Q: What does SevenNet-0 (machine-learned potential) give for Ba2RuSnO6 (P4/mmm, tetragonal) (remark: not the ground state)?
A: The V/N is 14.2 Å³/atom.

Q: What does DFT-PBEsol give for AgAuS (Cmcm, orthorhombic)?
A: The V/N is 19.9 Å³/atom.

Q: What does MACE-MPA-0 (machine-learned potential) give for Cs2HgS2 (Pbam, orthorhombic) (under biaxial strain of -1.2% in the (010) plane)?
A: The V/N is 38.4 Å³/atom.

Task: estimate the BLYP result for LuGa3 (Pm-3m).
Answer: V/N 20.3 Å³/atom
Experiment gives it a volume of 18.11 Å³/atom (diffraction).

Q: What does DFT-PBE give for Sc2In2AlGaN6 (Cm, monoclinic)?
A: The V/N is 13.8 Å³/atom.

Task: estimate the DFT-PBEsol result for fluorite PrO2 (Fm-3m, cubic) (P = 4 GPa).
Answer: V/N 12.5 Å³/atom
When PrO2 (Fm-3m) at ambient pressure is measured, the volume is 13.08 Å³/atom (diffraction).

Q: What does PET-MAD-S 1.6 (machine-learned potential) give for LaYCuS4 (I4mm)?
A: The V/N is 20.3 Å³/atom.

Task: estimate the DFT-PBEsol result for HfSnO4 (P4/mmm).
Answer: V/N 10.8 Å³/atom

Task: estimate the DFT-PBE result for PbHfO2S (P4/mmm, tetragonal) (P = 5 GPa).
Answer: V/N 16.9 Å³/atom

Q: What does DFT-PBEsol give for HfSi2O6 (C222, orthorhombic)?
A: The V/N is 17.2 Å³/atom.

Q: What does PET-OMat-S (machine-learned potential) give for ordered In0.75Al0.25N (Pm, monoclinic)?
A: The V/N is 14.6 Å³/atom.

Task: estimate the DFT (LDA) result for ordered Mg0.5Zn0.5Se (R-3m, rhombohedral) (P = 1.5 GPa).
Answer: V/N 18.3 Å³/atom